Simulation summary

At the r²SCAN+D3(BJ) level, LaYGeMoO8 in I-4, no. 82 shows a static dielectric constant of 15.6.
At the r2SCAN meta-GGA level, fergusonite LuTaO4 in C2/c, no. 15 (-1% uniaxial deformation along [001]) shows a static dielectric constant of 18.9. In the lab, unstrained LuTaO4 (M'-type fergusonite, P2/a, P2/c) shows a static permittivity of 16.2 (ceramic, 300 K, infrared reflectivity fit).